First-principles data

Measurements on Cs2Hg3S4 (Ibam) find a band gap of 2.81 eV (direct). r2SCAN+rVV10 predicts that monoclinic Cs₂Hg₃S₄ in #15 (NM calculation) has a computed VBM–CBM gap of 1.87 eV. When NaAsS2 (P21/c) is measured, the band gap is 2.23 eV. hybrid DFT (HSE06) predicts that monoclinic NaAsS₂ in #14 has a computed VBM–CBM gap of 2.02 eV.